Calculated properties

Q: What does rVV10 give for PdTe2 (palladium ditelluride) in Pa-3, no. 205?
A: The cell volume per atom is 25.9 Å3/atom.
Experimentally, PdTe2 (P-3m1) has a volume of 23.90 Å³/atom (113 K, diffraction).

Q: What does PET-OMat-S (machine-learned potential) give for the bismuth iron aluminum oxide BiFeAl2O6 in R3, no. 146 (remark: not the ground state)?
A: The elastic stiffness coefficient c44 is 73.91 GPa, the Voigt-Reuss-Hill Poisson ratio ν_VRH is 0.276, the vL (polycrystal) is 6.554 km/s, the polycrystalline transverse sound velocity is 3.647 km/s and the Debye temperature ΘD from the average sound velocity is 551.1 K.

Task: estimate the GFN1-xTB (tight binding) result for HfTi3O8 in Cm (-3.6% biaxial strain in the (001) plane, other dimensions held).
Answer: computed band gap 1.99 eV

Q: What does r²SCAN+D3(BJ) give for the niobium tungsten molybdenum sulfide NbWMo2S8 in Imm2, no. 44 (-0.5% isotropic strain within the (010) plane)?
A: The distance from sulfur to the furthest atom in its first coordination sphere is 2.452 Å and the εzz (z normal to the (010) plane) is 0.152 %.